Computed values

GLLB-SC predicts that ordered Mg$_{0.75}$Cd$_{0.25}$O (No. 8) has a theoretical E$_g$^dir of 3.579 eV.
HSE03 gives Ge$_5$Si$_7$ (No. 25) a theoretical E$_g$^dir of 0.918 eV.
PBE predicts that SiO$_2$ (No. 182) (at p = 4 GPa) has a theoretical E$_g$^dir of 5.681 eV. When SiO2 (P42/mnm) at ambient pressure is measured, the optical gap is 8.75 eV (single crystal, 290 K, optical absorption threshold).
HSE06@PBE gives MgGeP$_2$ (No. 33) a theoretical E$_g$^dir of 2.353 eV. In the lab, MgGeP2 (sphalerite, F-43m) shows a band gap of 2.0 eV.
HSE06@PBE gives InGa$_3$Te$_2$Se$_2$ (No. 156) (under uniaxial strain of +2% in the [0001] direction, other dimensions fixed) a theoretical E$_g$^dir of 0.458 eV.
HSE06 predicts that ordered CdSe$_{0.8}$Te$_{0.2}$ (No. 44) has a theoretical E$_g$^dir of 1.313 eV. Experiment gives CdSe0.8Te0.2 (alloy, P63mc) a band gap of 1.56 eV (film, optical absorption).
LDA predicts that hafnium platinum sulfide (HfPt$_3$S$_8$) (No. 12) has a theoretical E$_g$^dir of 0.842 eV.
SCAN gives Sc2YN3 (Immm) a theoretical E$_g$^dir of 0.973 eV.
HSE06@PBE gives cesium silver oxide (CsAgO) (No. 139) (in the unit cell of RbAgO) a theoretical E$_g$^dir of 2.795 eV.
LDA predicts that a 2D sheet of In$_3$GaSe$_3$S (in-plane strain: -2.4%, biaxial) has a theoretical E$_g$^dir of 1.762 eV.
PBEsol predicts that zinc indium aluminum oxide (Zn$_3$InAlO$_6$) (No. 160) (uniaxial strain ε = -1.2% along [1$\bar{1}$00]) has a theoretical E$_g$^dir of 1.263 eV.
r2SCAN predicts that YNbO4 (Cmmm) has a theoretical E$_g$^dir of 2.914 eV. In experiments on YNbO4 (monoclinic fergusonite, C2/c), the band gap is 4.55 eV (powder, UV-vis diffuse reflectance).
B3LYP gives yttrium scandium aluminum oxide (Y$_2$ScAlO$_6$) (No. 187) (in the unit cell of La$_2$ScAlO$_6$) a theoretical E$_g$^dir of 5.035 eV.
GW (G₀W₀@LDA) predicts that CdI2-type HfS$_2$ (-3% biaxial strain parallel to (0001)) has a theoretical E$_g$^dir of 2.454 eV.
HSE06@PBE predicts that cubic perovskite KMgF$_3$ (No. 221) (-1% biaxial strain parallel to (110)) has a theoretical E$_g$^dir of 9.544 eV.
PBEsol gives rock-salt BaSe (at p = 1.5 GPa) a theoretical E$_g$^dir of 1.942 eV. Experimentally, BaSe (NaCl structure, Fm-3m) at ambient pressure has a smallest direct gap of 3.66 eV (2 K, at X).